Simulation summary

* R-Nb2O5 (C2/m): r2SCAN computed minimum direct band gap 3.35 eV [experiment: Nb2O5 (orthorhombic, Pbam): band gap 3.5 eV]
* tetragonal bismuth oxybromide (P4/nmm, tetragonal): a fit to the RPA's screening (on r²SCAN's bands) screening parameter μ 1.27 Å⁻¹
* NaPaIr2 (Fm-3m): r2SCAN net spin moment 0.00 μ_B/atom
* Si: the Si(001) surface with 1 Ge and 3 H added, structure 6766b7: our DFT code (PBEsol) total energy change from the initial state -0.19 eV
* Lu2Ni2In (Cmmm, orthorhombic): r²SCAN+rVV10 mean atomic volume 18.8 Å³/atom
* GaAs doped with Ge to 1×10¹³ cm⁻³ at a strain of +0.4%: effective-mass theory with HSE06 parameters and dopant level, in ionisation statistics carrier freeze-out point 35.9 K
* AuPS4 (C2, monoclinic): HSE06 computed band-gap energy 1.45 eV
* BaSrCu4O4 (I-4m2, tetragonal): r2SCAN computed band-gap energy 1.91 eV
* SnS with Tl impurities at 10^18.5 cm⁻³, grown at 360 °C under conditions corresponding to 1 on a scale from anion-poor (0) to anion-rich (1): VASP (PBEsol with hybrid band edges) log₁₀ of the free-hole density n_h in cm⁻³ 18.77, supersaturation Δμ -0.421 eV
* Ni3Ag4Ge (P-3, trigonal), no spin: r²SCAN+rVV10 mass per unit volume 10.00 g/cm^3, crystal binding energy relative to isolated atoms 3.97 eV atom⁻¹, density of states at the Fermi energy 0.475 per eV per atom
* Ni3ZnC (Pm-3m): PBEsol mass per unit volume 8.18 g/cm^3, density of states at the Fermi energy 0.95 per eV per atom
* Os3Sn-covered Os(0001) subjected to +0.4% strain at T = 125 °C: RPBE energy of CO adsorption -1.47 eV
* Cs2Li2GeO4 (P-1, triclinic): r2SCAN computed minimum direct band gap 4.48 eV
* zinc oxide (P42/mnm, tetragonal): HSE06 computed band-gap energy 2.56 eV [experiment: ZnO (wurtzite): band gap 3.44 eV (direct, T up to about 10 K)]
* Mg7(HPO4)4(PO4)2 (P-1, triclinic): DD-r²SCANH computed band-gap energy 9.72 eV
* Pd deposited on Pd(100) at 480 K at a rate of 0.1 ML/s: PBE barriers and bonds in kinetic Monte Carlo log10 of the island density in cm⁻² 12.19, uncoated seed fraction at a nominal thickness of 1 ML 6.58 %
* La2MgAl2S7 (P-421m, tetragonal): r2SCAN net spin moment 0.00 μ_B/atom
* Zn2ZrON2 (P3m1), (11-20) surface: r²SCAN+rVV10 semi-local DFT ionization potential (IP) 3.89 eV, electron affinity (semilocal DFT) 2.64 eV
* PbCdCl6 (P312, trigonal): r²SCAN+rVV10 mean atomic volume 27.5 Å³/atom
* EuZnAsF (P4/nmm, tetragonal): r2SCAN mass per unit volume 6.95 g/cm^3, ΔE vs. competing phases -13 meV atom⁻¹, crystal binding energy relative to isolated atoms 3.92 eV atom⁻¹
* threefold N beside Ge in ZrO2 at Δμ(O) = −2 eV: HSE06 first-electron lattice relaxation energy E_rel 1.53 eV, E_opt of the first trapped electron 2.51 eV, effective Hubbard U of the defect -0.164 eV
* lanthanum oxybromide (Cmcm, orthorhombic): r²SCAN+D4 computed band-gap energy 4.49 eV [experiment: LaOBr (P4/nmm): band gap 5.35 eV (powder, diffuse reflectance)]
* Sr5NiPd3Cu (Cmc21, orthorhombic), (0 1 0) facet, no spin: r2SCAN surface energy γ 0.40 J m-2
* Ge, doped with 10^16 cm⁻³ Ga, grown at 900 °C: VASP (PBEsol) log₁₀ of the free-hole density n_h in cm⁻³ 18.78